Simulation summary

Q: What does r2SCAN+U give for Sr2NiP2O8 (P2_1/c, monoclinic)?
A: The mh* (∥ b) is 4.2 m_e and the hole eff. mass (c direction) is 9.3 m_e.

Q: What does r²SCAN give for CaSrNF (R3m, rhombohedral)?
A: The B/G ratio is 1.72, the P-wave velocity VP is 5.46 km s⁻¹, the shear-wave speed cs is 3.13 km s⁻¹, the mean sound velocity vm is 3.47 km s⁻¹, the T_Debye is 402 K and the κ_min is 0.98 W m-1 K-1.

Task: estimate the r²SCAN result for RhNb6C4 (Cmcm, orthorhombic).
Answer: imaginary part of the interband dielectric function at 3 eV 15 and imaginary part of the interband dielectric function at 5 eV 12

Task: estimate the r²SCAN result for GaAuCa (Imm2, orthorhombic).
Answer: unscreened Drude plasma frequency ħω_p 4.14 eV, minimum unscreened ħω_p over polarizations 2.59 eV, lowest plasmon energy 12.26 eV, localized surface plasmon resonance quality factor −ε1/ε2 at 633 nm 0.15, solar absorptance αs (opaque) 41 % and fraction of daylight transmitted by a 10-nm-thick film 25 %

Experiment gives CaRbF3 (Pm-3m) a bulk modulus of 50 GPa (295 K, high-pressure neutron powder diffraction).
Q: What does r²SCAN give for cubic CaRbF3?
A: The bulk modulus B0 is 55 GPa.

Task: estimate the r²SCAN result for NpPtNaO6 (P-31c, trigonal).
Answer: conduction-band density-of-states effective mass 23 m_e, electron effective density of states (Nc) at 300 K 2.8e+21 cm⁻³, energy separation to the next conduction band 0.00 eV, valence-band hole effective mass 3.4 m_e, valence-band density-of-states effective mass 8.2 m_e and VB effective density of states at 300 K 5.9e+20 cm⁻³

Q: What does r2SCAN+rVV10 give for Tl2Cs2Sb (C2/c, monoclinic)?
A: The magnetic moment per atom is 0.0 μ_B/atom.

Task: estimate the r²SCAN result for TaRu2Si (I4/mmm, tetragonal).
Answer: rigidity modulus 92.8 GPa, modulus of elasticity 250 GPa, Poisson's ratio ν 0.35, D_calc 12 g/cm^3, incompressibility K 275 GPa and universal anisotropy index A^U 1.6

Task: estimate the r2SCAN+U result for SmCoB5O10 (P21/c).
Answer: elastic modulus c46 -1.5 GPa

Q: What does r²SCAN give for In2AgSr (R3m, rhombohedral)?
A: The λ_dip (reflectance) is 490 nm and the reflectance at the dip is 46 %.

Q: What does r²SCAN give for PtMo5Ta6 (Immm, orthorhombic)?
A: The Ta 5d partial density of states at the Fermi level per eV per Ta atom is 0.27, the Mo 4d partial density of states at the Fermi level per eV per Mo atom is 0.53 and the Pt 5d partial density of states at the Fermi level per eV per Pt atom is 0.23.

Task: estimate the r2SCAN+rVV10 result for ZrAu2Cs2Te4 (C222, orthorhombic).
Answer: ⟨q_Bader⟩(Cs) 0.77 e, ⟨q_Bader⟩(Au) -0.39 e, ⟨q_Bader⟩(Zr) 1.69 e and ⟨q_Bader⟩(Te) -0.61 e

Task: estimate the r2SCAN+rVV10 result for Cd3In2Te6 (C2).
Answer: ⟨q_Bader⟩(Cd) 0.58 e, ⟨q_Bader⟩(In) 0.83 e and ⟨q_Bader⟩(Te) -0.56 e

Q: What does r²SCAN give for IrCoTi2 (P4/mmm, tetragonal)?
A: The absolute value of the spin moment μS at the Co site (SOC included) is 1.60 μ_B.

Task: estimate the r2SCAN+rVV10 shifted to the HSE06 gap result for ordered YAgTe0.5Se1.5 (Cm, monoclinic).
Answer: n (E ∥ b, λ = 589 nm) 3.26, refractive index at 589 nm in a direction 11° from the a axis 3.31 and principal refractive index at 589 nm (axis inclined 12° to c) 3.40

Task: estimate the r²SCAN result for Cs2TcF6 (P-3m1).
Answer: average Bader volume of Cs 33.2 Å3, average Bader volume of Tc 10.4 Å3 and average Bader volume of F 15.4 Å3

Q: What does r2SCAN+rVV10 give for In2Ba2Sb3 (C2/m, monoclinic)?
A: The ⟨q_Bader⟩(Ba) is 1.30 e, the ⟨q_Bader⟩(In) is 0.29 e and the ⟨q_Bader⟩(Sb) is -1.06 e.

Q: What does r²SCAN give for In3Au2PtSc2Y (Amm2, orthorhombic)?
A: The principal EFG component Vzz at the Y site is -1.75 ×10²¹ V/m², the asymmetry parameter η of the Y EFG tensor is 0.97, the principal EFG component Vzz at the Sc site is -0.89 ×10²¹ V/m², the asymmetry parameter η of the Sc EFG tensor is 0.28, the absolute value of the nuclear quadrupole coupling constant of scandium is 4.76 MHz and the highest Sc NQR frequency is 1.01 MHz.

Task: estimate the r2SCAN+rVV10 result for Ta2Rb4S11 (Pca2_1, orthorhombic).
Answer: average Bader volume of Rb 27.7 Å3, average Bader volume of Ta 11.9 Å3 and average Bader volume of S 29.7 Å3

Task: estimate the r²SCAN result for Sn2Rh2Sr (I4/mmm, tetragonal).
Answer: λ_dip (reflectance) 490 nm and reflectance at the dip 44 %

Q: What does r²SCAN give for Sn2PtPd9 (P4/mmm, tetragonal)?
A: The N(EF) including spin-orbit coupling is 0.66 per eV per atom.

Task: estimate the r²SCAN result for Hf4FeS8 (C2/m, monoclinic).
Answer: calculated Eg 0.0 eV

In the lab, CrAgSe2 (ordered layered phase, R3m) shows a band gap of 0.5 eV (single crystal, optical conductivity from reflectivity).
Q: What does HSE give for CrAgSe2 (R-3m, rhombohedral)?
A: The calculated Eg is 1.2 eV.

Task: estimate the r²SCAN result for Ru2GdB2 (Fddd, orthorhombic).
Answer: principal EFG component Vzz at the Gd site -9.00 ×10²¹ V/m², asymmetry parameter η of the Gd EFG tensor 0.53, absolute value of the nuclear quadrupole coupling constant of gadolinium 276 MHz, highest Gd NQR frequency 145 MHz, principal EFG component Vzz at the Ru site 11.3 ×10²¹ V/m² and asymmetry parameter η of the Ru EFG tensor 0.67

Q: What does r²SCAN give for Hf6PdGa2 (P-62m)?
A: The absolute value of the nuclear quadrupole coupling constant of gallium is 40.7 MHz and the highest Ga NQR frequency is 20.3 MHz.

Task: estimate the r²SCAN result for Be2TlRb3F8 (P-3m1, trigonal).
Answer: ⟨q_Bader⟩(Rb) 0.91 e, ⟨q_Bader⟩(Tl) 0.88 e, ⟨q_Bader⟩(Be) 1.78 e and ⟨q_Bader⟩(F) -0.90 e

Task: estimate the r²SCAN result for IrNiCrMo (Pmmm, orthorhombic).
Answer: absolute value of the nuclear quadrupole coupling constant of chromium 8.71 MHz, highest Cr NQR frequency 4.42 MHz, principal EFG component Vzz at the Ni site 1.21 ×10²¹ V/m², asymmetry parameter η of the Ni EFG tensor 0.30, absolute value of the nuclear quadrupole coupling constant of nickel 4.73 MHz and highest Ni NQR frequency 2.40 MHz

Task: estimate the HSE result for Cr3AlMn2Se8 (R-3m, rhombohedral).
Answer: calculated Eg 1.1 eV

Task: estimate the r²SCAN result for Nb5S2 (C2/c, monoclinic).
Answer: avg. Im ε_inter for λ from 800 to 2500 nm 50

Task: estimate the r²SCAN result for LaCu2Al2 (I4/mmm).
Answer: nearest-neighbour bond length d(Cu–Al) 2.52 Å and nearest-neighbour bond length d(La–Cu) 3.20 Å

Task: estimate the r²SCAN result for PtTmP (P-6m2, hexagonal).
Answer: average Bader volume of Tm 14.3 Å3, average Bader volume of Pt 22.5 Å3 and average Bader volume of P 18.3 Å3

Q: What does r2SCAN+rVV10 give for PuCdCl6 (C2/m, monoclinic)?
A: The ⟨q_Bader⟩(Cd) is 1.24 e, the ⟨q_Bader⟩(Pu) is 2.27 e and the ⟨q_Bader⟩(Cl) is -0.59 e.